Computed values

With DFT (LDA), we obtain for Se4 Sn1 Ta1 [P2/m] (+1.5% uniaxial strain along [001]) a N(E_F) of 0.506 states/eV per atom and a uniaxial stress (tension positive) of 1.389 GPa.

Calculations on Ni [I4/mmm] with DFT (LDA) yield a N(E_F) of 1.432 states/eV per atom, an average electron speed at the Fermi level of 3.225 10⁵ m/s, a spin polarisation near the Fermi level of -60.85 % and a maximum local spin moment of 0.561 μB. In the lab, Ni (Fm-3m) shows an ordered moment of 0.6 μB (for Ni, reduced to saturation at 0 K).

With DFT-PBE, we obtain for Al1 As1 Ni2 [Pmn2_1] (remark: doubtful) a N(E_F) of 0.344 states/eV per atom.

With RPBE, we obtain for ZrC [P63/mmc] a N(E_F) of 0.151 states/eV per atom, an average electron speed at the Fermi level of 7.097 10⁵ m/s, a Hill shear modulus of 130.6 GPa, a Hill-averaged Young's modulus of 324.8 GPa and an energy relative to the rock-salt phase of 173.2 meV per atom. In experiments on ZrC (Fm-3m), the shear modulus is 163.5 GPa (isotropic average). In experiments on ZrC (cubic, Fm-3m), the Young's modulus is 407 GPa (polycrystal, 293 K).

With DFT-PBEsol, we obtain for Co1 Fe1 Ni2 [P4/mmm] a N(E_F) of 0.854 states/eV per atom, an average electron speed at the Fermi level of 3.050 10⁵ m/s, a spin polarisation near the Fermi level of -63.56 % and a maximum local spin moment of 2.779 μB.

With vdW-DF2, we obtain for Co1 Ti1 [P4/nmm] a N(E_F) of 1.061 states/eV per atom, an average electron speed at the Fermi level of 2.131 10⁵ m/s, a spin polarisation near the Fermi level of -18.71 % and a maximum local spin moment of 1.007 μB.

With DFT-PBEsol, we obtain for nickel disilicide [Fm-3m] a N(E_F) of 0.296 states/eV per atom, an average electron speed at the Fermi level of 6.707 10⁵ m/s, a Hill shear modulus of 52.24 GPa, a Hill-averaged Young's modulus of 141.2 GPa, a second-order elastic constant C11 of 198.6 GPa and a second-order elastic constant C12 of 138.7 GPa.

Calculations on Co1 Pd1 Si2 [P2_1] with DFT-PBE yield a N(E_F) of 0.446 states/eV per atom.